Simulation summary

- Ge2SeTe, atomically thin sheet, -1% in-plane uniaxial strain perpendicular to the shortest lattice vector: rev-vdW-DF2 ionization potential 4.48 eV
- CoNi2Fe (P4/mmm): r2SCAN meta-GGA (remark: doubtful: it includes the strain energy of another functional's geometry) energy of formation -0.11 eV per atom
- intermetallic NbCo2 (Fd-3m, #227), (111) plane strained biaxially by -0.5%: DFT (PBEsol) lattice constant a 6.622 Å, density 9.643 g/cm³, mean distance to the nearest neighbour 2.471 Å, shortest distance from Co to its first shell of neighbours 2.334 Å, longest distance from Co to its first shell of neighbours 2.348 Å, strain normal to the (111) plane 0.357 % [expt.: unstrained NbCo2 (MgCu2 type (C15), Fd-3m): a = 6.75 Å]
- GaBNSb (Pmm2), at 6 GPa: rev-vdW-DF2 (remark: doubtful) mean Fermi velocity 8.003 10⁵ m/s
- lead tin titanium oxide Pb2SnTiO6 (P4mm, #99): MACE-MPA-0 (machine-learned potential) bulk modulus 76 GPa
- alpha-tin (Fd-3m, #227): TPSS density of states within about 0.2 eV of the Fermi level 0.065 states/eV per atom
- L12 Fe3Ga, uniaxial strain ε = -2.4% along [001]: DFT (PBE) net moment 1.75 μB per atom
- Mg2STe (P4/mmm, #123), pressure: 4 GPa: r2SCAN meta-GGA (remark: doubtful) hole mass (harmonic mean over directions) 0.392 m_e
- SiSn (I-4m2): r2SCAN+rVV10 (remark: doubtful: it includes the strain energy of another functional's geometry) energy of formation 0.42 eV per atom
- AlCu (Pm-3m): DFT-LDA volume 12.5 Å³ per atom [expt.: AlCu (C2/m): volume 14.03 Å³/atom (diffraction)]
- iron cobalt nickel boride Fe2CoNiB4 (Pm, #6): DFT (PBE) net moment 0.12 μB per atom
- Cr (Im-3m): r2SCAN meta-GGA density of states within about 0.2 eV of the Fermi level 0.609 states/eV per atom, mean Fermi velocity 5.673 10⁵ m/s, Drude plasma energy (mean over directions) 7.213 eV, resistivity times mean free path, ρλ (mean over directions) 6.101 10⁻¹⁶ Ω m²
- HfWSiPd (Pmmm, #47): SevenNet-l3i5 (machine-learned potential) (remark: doubtful: it relaxed to a cell whose proportions differ from the given one's by over 8%; without LO-TO splitting) top optical phonon 251 cm⁻¹
- NaAgH2O2 (Pm): SevenNet-l3i5 (machine-learned potential) lowest optical phonon at the zone centre (negative if imaginary) -169.4 cm⁻¹
- cadmium tin magnesium sulfide Cd3Sn2MgS6 (P4mm, #99): vdW-DF-cx calculated band gap 0.00 eV
- indium gallium arsenide In3GaAs4 (R3m, #160): r2SCAN meta-GGA volume 27.1 Å³ per atom
- hafnium diselenide (P63/mmc, #194): optB88-vdW lowest optical phonon at the zone centre (negative if imaginary) 24.04 cm⁻¹
- titanium dioxide(B), uniaxial strain ε = -1% along [010]: PET-OMAD-S (machine-learned potential) energy relative to the unstrained cell 0.888 meV/atom, uniaxial stress, positive in tension -2.361 GPa
- scandium gallium aluminum nitride ScGa2AlN4 (P-42m, #111): DFT-LDA (remark: doubtful: it includes the strain energy of another functional's geometry) energy of formation -1.27 eV per atom
- indium sodium oxide In3Na5O4 (Cmmm, #65): MACE-MPA-0 (machine-learned potential) (remark: without LO-TO splitting) top optical phonon 387 cm⁻¹
- body-centered cubic technetium: DFT (PBE) volume 14.6 Å³ per atom [expt.: Tc (P63/mmc): volume 14.30 Å³/atom (diffraction)]
- L12-ordered Fe3Pt, pressure: 6 GPa: MEAM (force field) lowest optical phonon at the zone centre (negative if imaginary) 152.4 cm⁻¹
- rhenium molybdenum oxide ReMoO6 (Imma, #74), pressure: 4.5 GPa: rev-vdW-DF2 density of states within about 0.4 eV of the Fermi level 0.162 states/eV per atom
- intermetallic Pt2AgCu3 (Pm, #6): EAM (force field) volume 13.5 Å³ per atom